- B-O5V2 [No. 15], (010) biaxial strain, ε = +3%: r2SCAN+D3(BJ)-ATM volume per atom 10.5 Å³/atom [measured: unstrained O5V2 (Pmmn): volume 12.91 Å³/atom (diffraction)]